Calculated properties

Compound; Symmetry; System; measured; Method; Volume [Å³/atom]
Ni5Si3; Cmmm; -; -; DFT-PBE; 11.1
O3-NaScO2; R-3m; +3% biaxial strain in the (0001) plane; unstrained NaScO2 (R-3m): volume = 11.77 Å³/atom (diffraction); rSCAN; 12.2